{"compound": "tetragonal cesium cadmium zinc bromide (Cs6CdZnBr10)", "space_group": "No. 121", "system": "ε_biax = +2% in the (001) plane", "method": "DFT (PBE)", "energy relative to the unstrained cell [meV/atom]": 0.884, "mean in-plane stress, positive in tension [GPa]": 0.194}
{"compound": "cubic tungsten(VI) sulfide", "space_group": "No. 221", "method": "PET-MAD-S 1.6 (machine-learned potential)", "shear modulus (Hill average) [GPa]": 31.70, "Young's modulus (Hill average) [GPa]": 87.46, "elastic constant C11 [GPa]": 242.5, "elastic constant C12 [GPa]": 60.06, "elastic constant C44 [GPa]": 12.67}
{"compound": "monoclinic magnesium cadmium zinc arsenide (Mg4CdZnAs4)", "space_group": "No. 6", "method": "DFT (PBEsol)", "hole mass (harmonic mean over directions) [m_e]": 0.345}
{"compound": "hexagonal trisodium antimonide", "space_group": "No. 194", "method": "DFT (PBEsol)", "remark": "without LO-TO splitting", "highest zone-center phonon frequency [cm-1]": 197}
{"compound": "orthorhombic Sc2CrAsP", "space_group": "No. 62", "method": "DFT (PBE)", "net magnetic moment [μB/atom]": 0.00}
{"compound": "hexagonal barium zirconium telluride (BaZrTe3)", "space_group": "No. 194", "method": "DFT (PBEsol)", "density of states within about 0.2 eV of the Fermi level [states/eV per atom]": 0.395}
{"compound": "hcp Ni", "space_group": "P63/mmc", "method": "DFT (PBE)", "lowest optical phonon at the zone centre (negative if imaginary) [cm⁻¹]": 140.8}
{"compound": "trigonal InAlBN3", "space_group": "No. 156", "method": "DFT (PBE)", "hole mass (harmonic mean over directions) [m_e]": 0.570}
{"compound": "trigonal MnCoAsCl", "space_group": "No. 156", "system": "at 4 GPa", "method": "AM05", "net magnetic moment [μB/atom]": 0.63}
{"compound": "NaCl-type indium monophosphide", "lab value": "InP (F-43m): volume 25.41 Å³/atom (diffraction)", "method": "DFT (PBE)", "volume [Å³/atom]": 21.3}
{"compound": "tetragonal tin zinc oxide (SnZnO2)", "space_group": "No. 99", "method": "DFT-LDA", "formation energy [eV/atom]": -1.35}
{"compound": "zinc blende magnesium monoxide", "method": "PET-OMat-S (machine-learned potential)", "energy relative to the wurtzite structure [meV/atom]": 27.93}